Computed values

Q: What does hybrid DFT (HSE06) give for ScInGa2N4 [Cm, monoclinic] (on the lattice of ScInAl2N4)?
A: The calculated electronic band gap is 2.74 eV.

When unstrained PtSn (B8_1, P63/mmc) is measured, the band gap is 0 eV (a metal, no gap).
Task: estimate the HSEsol+SOC result for NiAs-type PtSn (+1.6% biaxial strain in the (11-20) plane).
Answer: calculated electronic band gap 0.00 eV

Experimentally, unstrained TaNO (P21/c) has a highest zone-centre phonon of 835 cm⁻¹ (powder, Raman at ambient conditions).
Q: What does DFT-PBEsol give for γ-TaNO (-1.5% uniaxial strain along [001]) (remark: without LO-TO splitting)?
A: The highest-frequency Γ mode without LO–TO splitting is 951 cm⁻¹.

Q: What does DFT (r2SCAN) give for Al5N2As2Sb [R3m] (remark: doubtful)?
A: The near-Fermi-level density of states (DOS, window half-width ≈ 0.2 eV) is 0.062 states/eV per atom.

Task: estimate the DFT (LDA) result for Sc2ZrCu3 [P4/mmm, tetragonal].
Answer: average volume per atom 16.1 Å³/atom

Q: What does DFT (r2SCAN) give for ordered Sn0.25Si0.75 [P-3m1, trigonal] (on the lattice of GeSi3)?
A: The near-Fermi-level density of states (DOS, window half-width ≈ 0.2 eV) is 0.088 states/eV per atom.

Q: What does MS1 give for Ba2HfOS3 [Immm, orthorhombic]?
A: The average volume per atom is 24.3 Å³/atom.

Task: estimate the DFT (r2SCAN) result for MnVF6 [R-3, rhombohedral] (remark: doubtful: the run may have ended in a false, metastable or unconverged electronic or spin state; without LO-TO splitting).
Answer: highest-frequency Γ mode without LO–TO splitting 548 cm⁻¹

Task: estimate the DFT-PBEsol result for VMo2 [I4/mmm, tetragonal] (remark: without LO-TO splitting).
Answer: highest-frequency Γ mode without LO–TO splitting 301 cm⁻¹

Q: What does r2SCAN+D3(BJ) give for ε-InSe [P-6m2] (+2.4% biaxial strain in the (0001) plane)?
A: The frequency of the lowest Γ-point optical mode (negative values denote imaginary frequencies) is 19.28 cm⁻¹.

Q: What does PET-MAD-S 1.6 (machine-learned potential) give for LuVN2 [P6_3/mmc, hexagonal]?
A: The elastic modulus C44 is 148.8 GPa, the Poisson's ratio (Voigt–Reuss–Hill average) is 0.216, the longitudinal sound speed in the polycrystalline material is 6.636 km/s, the polycrystalline shear wave velocity is 3.993 km/s and the ΘD (elastic) is 599.3 K.

Task: estimate the SevenNet-0 (machine-learned potential) result for Co2Cd2Ge [P-3m1].
Answer: bulk modulus 87 GPa

Q: What does DFT-PBEsol give for MgAgCl3 [P-31m, trigonal] (+1.2% biaxial strain in the (11-20) plane)?
A: The frequency of the lowest Γ-point optical mode (negative values denote imaginary frequencies) is 35.48 cm⁻¹, the mean electronic dielectric constant ε∞ is 3.505 and the directionally averaged long-wavelength refractive index is 1.872.

Q: What does DFT (r2SCAN) give for KMg2BO3Cl2 [R32]?
A: The average volume per atom is 21.3 Å³/atom.

Task: estimate the hybrid DFT (HSE06) result for KCN [Cc].
Answer: calculated electronic band gap 7.12 eV

Task: estimate the hybrid DFT (HSE06) result for Cd2Ni3Si [R-3m, rhombohedral].
Answer: ΔEf -0.24 eV/atom

Q: What does PET-MAD-S 1.6 (machine-learned potential) give for LaCuO2 [P6_3/mmc, hexagonal]?
A: The elastic modulus C44 is 12.14 GPa and the Poisson's ratio (Voigt–Reuss–Hill average) is 0.381.

Task: estimate the hybrid DFT (HSE06) result for ScZrNi4Al2 [P-6m2, hexagonal].
Answer: near-Fermi-level density of states (DOS, window half-width ≈ 0.2 eV) 0.595 states/eV per atom

Task: estimate the MS-PBEl result for ordered Hf0.5Ti0.5O2 [I-4m2, tetragonal].
Answer: average volume per atom 12.9 Å³/atom

Q: What does optB86b-vdW give for monoclinic NbTe2 [C2/m]?
A: The near-Fermi-level density of states (DOS, window half-width ≈ 0.4 eV) is 0.427 states/eV per atom.

Task: estimate the rMGGAC result for Ga2S5 [C2/m].
Answer: me* 0.41 m_e

Q: What does DFT (r2SCAN) give for In2AlBN4 [I-4] (+2% uniaxial strain along [110])?
A: The unit-cell parameter c is 8.405 Å, the ρ_calc is 5.966 g/cm^3, the ⟨dNN⟩ is 1.791 Å, the shortest In–neighbor distance in the first coordination shell is 2.153 Å, the distance from indium to the furthest atom in its first coordination sphere is 2.222 Å and the mean transverse strain ε_trans is -0.621 %.

Q: What does PET-OMat-S (machine-learned potential) give for Al2BP3 [P3m1, trigonal] (+3% uniaxial strain along [0001])?
A: The ΔE vs. the undeformed cell is 9.446 meV/atom and the longitudinal stress in uniaxial tension (+) or compression (−) is 5.710 GPa.

Q: What does HSE06+D3(BJ) give for Al3InO4Cl4 [Fmm2] (remark: doubtful)?
A: The directionally averaged hole effective mass (harmonic mean) is 1.585 m_e.